Computed values

r2SCAN+U run on Cr2O5 (space group Pnma) finished: mass density = 3.47 g/cc, formation energy with respect to competing phases = 62 meV atom⁻¹, electronic density of states at the Fermi level N(EF) = 0.07 per eV per atom
r2SCAN run on Ru3La2Ge3 (space group P4/nmm) finished: ΔHf = -0.74 eV atom⁻¹
r2SCAN+rVV10 run on zinc antimony nitride (space group Imm2) (remark: with spin-orbit coupling) finished: formation energy with respect to competing phases = 54 meV atom⁻¹
r2SCAN+U run on W12CrFe7O48 (space group R3) finished: V/N = 17.4 Å³ per atom
r2SCAN run on Ta9Sn2C6 (space group Cm), no spin finished: rigidity modulus = 123 GPa, Young's modulus (Y) = 308 GPa
HSE06+D3 run on Sb2AsS2 (space group C2/m) finished: V/N = 22.5 Å³ per atom; vs expt.: volume = 24.04 Å³/atom (diffraction)
r2SCAN+rVV10 run on Zn2CdTe3 (space group Cc) finished: bulk modulus K = 49 GPa
HSE06+D3 run on Pt17PdS36 (space group P2/m) finished: ΔHf = -0.41 eV atom⁻¹
r2SCAN+rVV10 run on AgMgZnAlTe4 (space group I-4) finished: mass density = 5.01 g/cc, formation energy with respect to competing phases = 10 meV atom⁻¹, E_coh per atom = 3.13 eV atom⁻¹
r2SCAN run on ReMo5SbTe7 (space group P1) finished: magnetic moment = 0.00 μB per atom
HSE06 run on CdCa2SrO4 (space group R-3m) finished: min[E_CB2(k) − E_CB1(k)] for k near the CBM (HSE06, up to 5 eV) = 2.27 eV
r2SCAN run on CoVSb (space group Pmm2) finished: maximum local moment m_max = 1.80 Bohr magnetons, saturation magnetisation μ_0M_s = 0.24 T, unsigned degree of spin polarisation at EF = 100 %; vs expt.: CoVSb (C1b, F-43m): saturation moment per atom = 0.06 μB (annealed at 850 C, weak itinerant ferromagnet, static magnetization)